Simulation summary

| Crystal | Symmetry | Case | Method | Remark | Calculated smallest valence-to-conduction band gap at the same k-point [eV] | experiment |
|---|---|---|---|---|---|---|
| diamond (C) | - | (111) face, 14.4 Å slab, dangling bonds saturated with H | PBE0@PBE | - | 3.934 | bulk C (Fd-3m): smallest direct gap 7.3 eV (ultraviolet reflectance with Kramers-Kronig analysis) |
| ordered Ga$_{0.5}$Al$_{0.5}$As | #8 | (010) face, 8.0 Å thin film | r²SCAN | - | 2.061 | - |
| stishovite (SiO2) | P42/mnm | (100) surface, 8.4 Å film | RPBE+D3 | - | 4.681 | bulk SiO2 (P42/mnm): optical gap 8.75 eV (single crystal, 290 K, optical absorption threshold) |
| CdGeP$_2$ | #160 | (11$\bar{2}$0) face, 8.0 Å thin film | PBEsol | - | 0.634 | bulk CdGeP2 (I-42d): band gap 1.72 eV |
| cubic SrCl$_2$ | - | (111) face, 8.0 Å thin film | HSE06@PBE | - | 6.845 | bulk SrCl2 (Fm-3m): band gap 7.5 eV (Cl K and L2) |
| ordered Hf$_{0.5}$Ti$_{0.5}$O$_2$ | #119 | (100) face, 7.7 Å thin film | PBE | - | 3.403 | - |
| BaSeO$_3$ | #11 | (010) face, 8.5 Å thin film | PBE0@PBE | - | 5.804 | - |
| IrSbTe | #29 | (100) face, 9.6 Å thin film | HSE06@PBE | doubtful: the step to a band edge, which was taken from another method's bands, may not hold here | 0.712 | - |
| Ge4Si | C2/m | - | HSEsol | - | 1.451 | Si0.2Ge0.8 (hexagonal (lonsdaleite, 2H) random alloy, P63/mmc): band gap 0.57 eV (nanostructure, 4 K, photoluminescence) |
| ZrO2 | - | (100) film, about 7 Å thick | HSE06@PBE | - | 5.581 | - |
| MgZn$_2$SeTe$_2$ | #44 | (100) face, 6.4 Å thin film | PBE0@PBE | - | 3.506 | - |
| In3As2Sb | P3m1 | (11-20) surface, 8.8 Å film | HSE03 | - | 1.233 | - |
| zinc-blende GaP | F-43m | (110) surface, 3.8 Å film | LDA | - | 1.996 | bulk GaP (F-43m): smallest direct gap 2.76 eV (300 K) |
| ordered Ga$_{0.5}$Al$_{0.5}$P$_{0.5}$As$_{0.5}$ | #156 | (11$\bar{2}$0) face, 7.9 Å thin film | LDA | - | 1.700 | - |
| beta-GaS | #194 | two-dimensional crystal, 3 layers thick | HSE06@PBE | - | 2.860 | bulk GaS (hexagonal layered, P63/mmc): smallest direct gap 3.1 eV |
| ordered ScSbS$_{1.5}$Te$_{1.5}$ | #8 | two-dimensional crystal, layer count 1 | GLLB-SC | - | 1.958 | - |
| InGaO$_3$ | #148 | (0001) face, 18.6 Å thin film | LDA | - | 1.815 | bulk InGaO3 (β-Ga2O3 type, C2/m): band gap 3.3 eV (approximate) |
| CdCl2 | R-3m | - | HSE06@PBE | - | 4.949 | band gap 6.4 eV (single crystal, near-normal-incidence reflectance) |
| BiSI | #62 | (010) face, 8.3 Å thin film | HSE06@PBE | - | 2.901 | bulk BiSI (Pnma): smallest direct gap 1.63 eV (room-temperature photoluminescence peak) |
| Ge$_4$H | - | two-dimensional crystal, fluorine replacing the outermost hydrogen | revPBE+D3(BJ) | doubtful: the gap is so narrow that the bands may be crossed or inverted | 0.020 | - |
| ordered Ge$_{0.25}$Si$_{0.75}$ | #63 | (001) face, 7.8 Å slab, dangling bonds saturated with H | HSE06 | - | 1.909 | - |
| Sn3SeTe2 | C2/m | (010) surface, 13.1 Å film | HSE06 | - | 0.905 | - |
| BiGaTa2Se8 | P2 | sheet, 1 layer | PBE+D3(BJ) | - | 0.495 | - |
| tetragonal HfO$_2$ | - | (100) face, 7.1 Å thin film | revPBE | - | 3.972 | bulk HfO2 (phase not stated): smallest direct gap 5.9 eV |